Calculated properties

Within HSE06, ordered MgS0.5Se0.5 (P-4m2, #115) (+1.5% biaxial strain in the (100) plane, other dimensions held) is found to have a computed band gap of 3.7 eV.
Co4P4SeS3 (R3, #146) was studied in DSH, where its computed band gap equals 2.2 eV.
Zr6AuSn (Pm-3) was studied in HSE06, where its computed band gap equals 0.0 eV.
Rh4Bi4Se3S (R3, #146) (-0.8% uniaxial strain along [11-20]) was studied in GW (G0W0@PBEsol), where its computed band gap equals 0.6 eV.
silver metaborate (AgBO2) (C2/c, #15) was studied in RS-DDH, where its computed band gap equals 4.3 eV.
Ti3Mo2Ni (P4/mmm) was studied in HSE06, where its computed band gap equals 0.0 eV.
Within r2SCANh, ZnGeO3 (Amm2) (+2.4% uniaxial strain along [010]) is found to have a computed band gap of 3.0 eV.
Within rMS-RPBEl, TlMnF6 (thallium manganese fluoride) (R-3, #148) (on the lattice of TlCoF6) (remark: doubtful: the result may owe much to the strain of another method's geometry) is found to have a computed band gap of 0.0 eV.
Al6GaN3As4 (R3m, #160) was studied in PBEsol, where its computed band gap equals 0.0 eV.
Within HSE06, Ba2LaSbO6 (R-3, #148) is found to have a computed band gap of 5.9 eV.
Within HSE06, BN (F-43m) is found to have a computed band gap of 5.8 eV. Experimentally, it has a band gap of 6.1 eV (zinc blende, indirect).
Fr6Te2SeS (P3) was studied in r2SCAN+SOC, where its computed band gap equals 1.7 eV.
BaZnOSe (P6_3mc, #186) was studied in HSE06, where its computed band gap equals 3.1 eV.
SbRh3 (Pm-3m, #221) (+1.2% biaxial strain in the (001) plane) was studied in LDA, where its computed band gap equals 0.0 eV.
Within GW (G0W0@r2SCAN), MoSSe (Cm) (+0.75% biaxial strain in the (100) plane) is found to have a computed band gap of 1.3 eV. Experimentally, MoSSe (P3m1) has an optical gap of 1.68 eV (film, 1 layer, photoluminescence).
B2NP (P-4m2, #115) (+2.4% biaxial strain in the (001) plane, other dimensions held) was studied in HSE06@PBE, where its computed band gap equals 1.4 eV.
Within GLLB-SC, CaCd2P2 (calcium cadmium phosphide) (P-3m1, #164) is found to have a computed band gap of 1.8 eV. Experiment gives it a band gap of 1.58 eV (powder, photoluminescence).
TaTiCN (P-6m2) (on the lattice of TaWCN) was studied in HSE06, where its computed band gap equals 0.0 eV.
Within HSE06, KAgNaIrH6 (F-43m, #216) is found to have a computed band gap of 4.3 eV.
Mg4ZnS3Se2 (R3m, #160) was studied in PBEsol, where its computed band gap equals 2.1 eV.
Within r2SCAN-L, Hf2GaC (hafnium gallium carbide) (P6_3/mmc, #194) is found to have a computed band gap of 0.0 eV.
Within HSE06, InAl2N3 (P-3m1) (+3% uniaxial strain along [1-100]) is found to have a computed band gap of 3.6 eV.
Within mTASK, Mg2Cd3Se3Te2 (R3m, #160) (-2.4% uniaxial strain along [0001]) is found to have a computed band gap of 1.9 eV.
Ba3SrO4 (Cmmm) was studied in HSE06, where its computed band gap equals 3.4 eV.